{"formula": "CuAu-ordered InGaP2", "sg": "P-4m2", "xc": "PBEsol", "volume [Å³/atom]": 22.6}
{"formula": "zirconium scandium nitride ZrSc3N4", "sg": "No. 221", "xc": "PBE", "transverse speed of sound in a polycrystal [km/s]": 5.743, "elastic Debye temperature [K]": 833.3}
{"formula": "intermetallic Ti2NbRu3", "sg": "No. 123", "xc": "PET-OMAD-S (machine-learned potential)", "bulk modulus [GPa]": 217}
{"formula": "WC-type niobium mononitride", "sg": "No. 187", "case": "-2% uniaxial deformation along [11-20]", "xc": "PBEsol", "density of states within about 0.2 eV of the Fermi level [states/eV per atom]": 0.111, "Drude plasma energy (mean over directions) [eV]": 1.755, "resistivity times mean free path, ρλ (mean over directions) [10⁻¹⁶ Ω m²]": 57.70, "energy relative to the unstrained cell [meV/atom]": 7.197, "uniaxial stress, positive in tension [GPa]": -11.05, "lab value": "NbN (Fm-3m): plasma energy = 10.6 eV (film, ellipsometry)"}
{"formula": "IrO2", "sg": "P42/mnm", "xc": "r2SCAN", "resistivity at 300 K [μΩ cm]": 8.6, "lab value": "resistivity = 49 μΩ cm (rutile, 300 K)"}
{"formula": "hafnium germanide Hf2Ge", "sg": "No. 140", "case": "biaxially strained by +2.4% in the (001) plane", "xc": "PET-OMAD-S (machine-learned potential)", "volume [Å³/atom]": 19.4}
{"formula": "rock-salt strontium selenide", "sg": "No. 225", "case": "ε = -2.4% along [110], all other strain components zero", "xc": "PBE0@PBE", "calculated smallest direct gap [eV]": 4.277, "lab value": "unstrained SrSe (NaCl structure, Fm-3m): smallest direct gap = 4.47 eV (2 K, at X)"}
{"formula": "rock-salt zirconium monocarbide", "case": "biaxially strained by +2.25% in the (001) plane", "xc": "PBEsol", "resistivity at 300 K [μΩ cm]": 19.1, "lab value": "unstrained ZrC (Fm-3m): resistivity = 42 μΩ cm (298 K)"}
{"formula": "alpha-hafnium", "case": "biaxially strained by +2% in the (0001) plane", "xc": "PBEsol", "density of states within about 0.2 eV of the Fermi level [states/eV per atom]": 0.768, "mean Fermi velocity [10⁵ m/s]": 4.093, "Drude plasma energy (mean over directions) [eV]": 4.318, "Drude plasma energy (in the basal plane) [eV]": 4.339, "Drude plasma energy (along c) [eV]": 4.275, "resistivity times mean free path, ρλ (mean over directions) [10⁻¹⁶ Ω m²]": 13.33}
{"formula": "ordered Ga0.5Al0.5N", "sg": "No. 166", "xc": "PBEsol", "bulk modulus [GPa]": 248}
{"formula": "B3N2As", "sg": "I-4m2", "case": "-1.6% biaxial strain in the (001) plane", "xc": "AM05", "calculated smallest direct gap [eV]": 0.847}
{"formula": "cubic boron arsenide", "case": "+2.4% uniaxial deformation along [111]", "xc": "PBE+D3", "remark": "without LO-TO splitting", "highest zone-center phonon [cm-1]": 688, "lab value": "unstrained BAs (zinc blende, F-43m): highest zone-centre phonon = 697.7 cm⁻¹ (single crystal, Raman spectroscopy)"}
{"formula": "zinc-blende boron nitride", "xc": "LDA", "calculated band gap [eV]": 4.36, "lab value": "band gap = 6.0 eV (cubic (zincblende), indirect)"}
{"formula": "rhombohedral Sb", "sg": "R-3m", "case": "at 1 GPa", "xc": "LDA", "volume [Å³/atom]": 28.3, "lab value": "Sb (R-3m) at ambient pressure: volume = 30.14 Å³/atom (diffraction)"}
{"formula": "ordered Zr0.5Hf0.5NbN2", "sg": "No. 187", "xc": "r2SCAN", "lowest optical phonon at the zone centre (negative if imaginary) [cm⁻¹]": 85.41}
{"formula": "Li2ClF", "sg": "No. 123", "xc": "PET-OMAD-S (machine-learned potential)", "remark": "doubtful: the cell and its end members may not have kept one structure", "energy of mixing from LiCl and LiF in the Fm-3m structure [meV/atom]": 170.6}